Volume: theory against experiment

C5H18Cl3N5O3RuS (P21)
- calculated, r²SCAN+rVV10: 10.2 Å³/atom
- expt.: 10.47 Å³/atom (100 K, diffraction)

CaCu2Si2 (I4/mmm)
- calculated, DFT (PBEsol): 15.79 Å³/atom
- calculated, DFT (PBE): 16.52 Å³/atom
- calculated, AM05: 15.76 Å³/atom
- expt.: 16.32 Å³/atom (diffraction)

Al2GeO4F2 (Pnma)
- calculated, DFT (PBEsol): 10.22 Å³/atom
- calculated, DFT (r2SCAN): 10.13 Å³/atom
- calculated, hybrid DFT (HSE06): 10.18 Å³/atom
- expt.: 10.11 Å³/atom (302 K, diffraction)

Heusler Au2HfIn
- calculated, hybrid DFT (HSE06): 19.16 Å³/atom
- calculated, DFT (PBE): 19.6 Å³/atom
- calculated, DFT (PBEsol): 18.68 Å³/atom
- expt.: 17.28 Å³/atom (diffraction)

B2S3 (P21/c)
- calculated, r²SCAN+rVV10: 19.69 Å³/atom
- expt.: 20.04 Å³/atom (diffraction)

Cs3Bi5Cu2S10 (Pnnm)
- calculated, r²SCAN+rVV10: 27.34 Å³/atom
- expt.: 27.72 Å³/atom (diffraction)

Ba2Y3Si2O8F5 (Pba2)
- calculated, DFT (r2SCAN): 14.3 Å³/atom
- expt.: 14.42 Å³/atom (293 K, diffraction)

KNdPdO3 (C2/m)
- calculated, hybrid DFT (HSE06): 15.66 Å³/atom
- calculated, DFT (PBE): 16.17 Å³/atom
- calculated, DFT (r2SCAN): 15.61 Å³/atom
- expt.: 15.45 Å³/atom (294 K, diffraction)